| crystal | symmetry | method | direction-averaged plasma frequency [eV] | experimental value |
|---|---|---|---|---|
| Ni3Rh2 | Immm | r2SCAN, from the Fermi surface | 6.03 | - |
| Cu15Al4Sn | P4/m | r2SCAN, from the Fermi surface | 7.23 | - |
| CaF2-type NiSi2 | - | r2SCAN, from the Fermi surface | 5.46 | plasma energy 4.6 eV (Drude fit to optical constants) |
| Fe2HfAl | Fm-3m | r2SCAN, from the Fermi surface | 2.75 | - |
| Tb2ZrAl9 | P4/mmm | r2SCAN, from the Fermi surface | 5.26 | - |
| ScFeAl | Amm2 | r2SCAN, from the Fermi surface | 2.37 | - |
| Sc3Ni2 | R-3 | r2SCAN, from the Fermi surface | 1.74 | - |
| Tb2TiAl9 | P4/mmm | r2SCAN, from the Fermi surface | 4.89 | - |
| WMn2Ni9 | P4/mmm | r2SCAN, from the Fermi surface | 2.50 | - |
| Ta5Mo3 | P4/mmm | r2SCAN, from the Fermi surface | 6.77 | - |
| VCuAl2 | P4/mmm | r2SCAN, from the Fermi surface | 3.41 | - |
| MgIr2 | P63/mmc | r2SCAN, from the Fermi surface | 4.47 | - |
| MnP-type NiGe | - | r2SCAN, from the Fermi surface | 5.17 | - |
| CaV3O6 | P42/nmc | r2SCAN, from the Fermi surface | 1.36 | - |
| Ni3Si2 | Cmcm | r2SCAN, from the Fermi surface | 2.23 | - |
| TaRh6In5 | Cmmm | r2SCAN, from the Fermi surface | 3.85 | - |